Computed values

TiNb2Ge2 in P4/mbm | r²SCAN | shear modulus 108 GPa | Young modulus 270 GPa | Poisson's ratio 0.25 | volumetric mass density 7.67 g/cm^3 | bulk modulus −V(∂P/∂V) 176 GPa | universal anisotropic index 0.09
α-Sr2VO4 | r²SCAN+U | shear modulus 73.2 GPa | Young modulus 185 GPa | Poisson's ratio 0.26 | volumetric mass density 5.14 g/cm^3 | bulk modulus −V(∂P/∂V) 129 GPa | universal anisotropic index 0.13 [measured: bulk modulus = 135 GPa (powder, Vinet fit)]
C5H11CuNO7S in P21 | r²SCAN+rVV10 | shear modulus 7.5 GPa | Young modulus 20.3 GPa | Poisson's ratio 0.35 | volumetric mass density 2.09 g/cm^3 | bulk modulus −V(∂P/∂V) 22.2 GPa | universal anisotropic index 2.4
Ta6WMo5 in Immm | r²SCAN | shear modulus 78.4 GPa | Young modulus 212 GPa | Poisson's ratio 0.35 | volumetric mass density 14.6 g/cm^3 | bulk modulus −V(∂P/∂V) 244 GPa | universal anisotropic index 0.40
Sc4GePSe2 in P2/m | r²SCAN | shear modulus 59.8 GPa | Young modulus 146 GPa | Poisson's ratio 0.22 | volumetric mass density 4.53 g/cm^3 | bulk modulus −V(∂P/∂V) 87.6 GPa | universal anisotropic index 0.31
Ni12ZnB5 in Immm | r²SCAN | shear modulus 103 GPa | Young modulus 269 GPa | Poisson's ratio 0.31 | volumetric mass density 8.33 g/cm^3 | bulk modulus −V(∂P/∂V) 235 GPa | universal anisotropic index 0.11
Ca3Ni4Si2 in C2/m | r²SCAN | shear modulus 34.9 GPa | Young modulus 91.2 GPa | Poisson's ratio 0.31 | volumetric mass density 4.29 g/cm^3 | bulk modulus −V(∂P/∂V) 77.2 GPa | universal anisotropic index 1.6
La3Pd4Cu2 in C2/m | r²SCAN | shear modulus 17.7 GPa | Young modulus 49.7 GPa | Poisson's ratio 0.40 | volumetric mass density 8.17 g/cm^3 | bulk modulus −V(∂P/∂V) 79.5 GPa | universal anisotropic index 1.3